- tetragonal Ca$_3$ScAu$_4$ (P4/mmm, tetragonal): DFT-r2SCAN bulk modulus K 66 GPa
- tetragonal Ni$_5$Cu$_2$Al (I4/mmm, tetragonal): DFT-r2SCAN bulk modulus K 195 GPa
- tetragonal Cu$_9$Al$_2$Ge (P4/mmm, tetragonal): DFT-r2SCAN bulk modulus K 150 GPa
- orthorhombic Y$_2$AlSi$_2$ (Immm, orthorhombic): DFT-r2SCAN bulk modulus K 92 GPa
- molybdenite (MoS$_2$) (P6$_3$/mmc, hexagonal): r²SCAN+rVV10 bulk modulus K 58 GPa; vs expt.: bulk modulus 53.4 GPa
- ScFeIr (Imma): DFT-r2SCAN bulk modulus K 171 GPa
- orthorhombic Ta$_2$RhAu (Pmmm, orthorhombic): DFT-r2SCAN bulk modulus K 234 GPa
- orthorhombic Rh$_3$IrAl$_4$ (Pmmm, orthorhombic): DFT-r2SCAN bulk modulus K 224 GPa
- Ti2N2S (P-3m1): DFT-r2SCAN bulk modulus K 181 GPa
- α-WB (I41/amd): DFT-r2SCAN bulk modulus K 362 GPa; vs expt.: bulk modulus 381 GPa (powder, radial X-ray diffraction in a diamond anvil cell to 36 GPa)
- trigonal Pd$_3$PtIn$_2$Te$_6$ (P$\bar{3}$m1, trigonal): r²SCAN+rVV10 bulk modulus K 52 GPa
- monoclinic GdTiO$_3$Cl (C2/m, monoclinic): DFT-r2SCAN bulk modulus K 98 GPa